Computed values

| Formula | Space group | Case | Theory | Remark | Result | lab value |
|---|---|---|---|---|---|---|
| ZrLi<sub>3</sub>NaSe<sub>2</sub>S<sub>2</sub> | #35 | - | r²SCAN0+SOC | - | calculated band gap 4.75 eV | - |
| GaPtMg<sub>2</sub>O<sub>6</sub> | #146 | - | SCAN | - | calculated band gap 0.00 eV | - |
| germanium carbide | #156 | - | GFN1-xTB (tight binding) | - | volume 12.4 Å³/atom | - |
| CrMo<sub>8</sub> | #139 | -2% biaxial strain in the (001) plane | r2SCAN meta-GGA | - | lattice constant a 9.169 Å; lattice constant c 3.166 Å; density 10.23 g/cm³; mean distance to the nearest neighbour 2.655 Å; shortest distance from Mo to its first shell of neighbours 2.646 Å; longest distance from Mo to its first shell of neighbours 3.166 Å | - |
| ScMgSi<sub>6</sub> | #123 | - | LAK | doubtful: it includes the strain energy of another functional's geometry | energy of formation 0.27 eV/atom | - |
| carbon dioxide | #62 | started as Pnma | r²SCAN+D3(BJ) | doubtful: two programs disagree under rVV10 | volume 14.0 Å³/atom | CO2 (Pa-3): volume 14.82 Å³/atom (150 K, diffraction) |
| NiCo<sub>2</sub>Mo<sub>3</sub> | #187 | on the lattice of Mo3Ru2Ni | DFT (PBEsol) | - | elastic constant C44 76.51 GPa; largest spin moment on one atom 0.644 μB | - |
| Rh<sub>3</sub>ScZr<sub>2</sub> | #71 | on the lattice of Zr2TiRh3 | r2SCAN meta-GGA | - | density of states within about 0.2 eV of the Fermi level 0.599 states/eV per atom | - |
| Al<sub>2</sub>PtTa<sub>4</sub>Nb | #6 | - | HSEsol+SOC | - | volume 16.4 Å³/atom | - |
| Ni<sub>3</sub>Pt<sub>3</sub>Co<sub>2</sub> | #6 | - | DFT (PBEsol) | - | density of states within about 0.2 eV of the Fermi level 1.091 states/eV per atom; spin polarisation near the Fermi level -60.45 %; largest spin moment on one atom 1.900 μB | - |
| NbSTe | #8 | - | r²SCAN+rVV10 | - | density of states within about 0.4 eV of the Fermi level 0.626 states/eV per atom | - |
| V<sub>3</sub>S<sub>2</sub>Se<sub>4</sub> | #156 | on the lattice of Mo3S2Se4 | r²SCAN+D3(BJ) | - | density of states within about 0.2 eV of the Fermi level 0.139 states/eV per atom; largest spin moment on one atom 1.086 μB | - |
| Ni<sub>3</sub>Ca<sub>2</sub> | #164 | - | HSE06 hybrid DFT | - | volume 22.4 Å³/atom | - |
| Sn<sub>4</sub>Ag<sub>2</sub>Pd | #12 | - | optPBE-vdW | - | density of states within about 0.2 eV of the Fermi level 0.417 states/eV per atom | - |
| CBr<sub>4</sub>N<sub>2</sub>S<sub>3</sub> | #33 | at 1 GPa | rVV10 | - | lowest optical phonon at the zone centre (negative if imaginary) 33.69 cm⁻¹ | - |
| BaPbZr2O6 | Pmm2 | - | DFT (PBEsol) | - | volume 14.6 Å³/atom | - |